Computed values

At the r2SCAN meta-GGA level, hafnium(IV) selenide in P2_1/c, No. 14 (under biaxial strain of -2% in the (100) plane) (remark: doubtful) shows a mean electronic relative permittivity of 11.79 and a long-wavelength refractive index (mean over directions) of 3.434. Measurements on unstrained HfSe2 (P-3m1) find an electronic permittivity of 7.25 (in the basal plane, FTIR micro-reflectance) and a refractive index of 2.84.

At the r2SCAN meta-GGA level, BiFe2CoO6 in P2_1/c, No. 14 shows a magnetic moment of 0.00 μB per atom.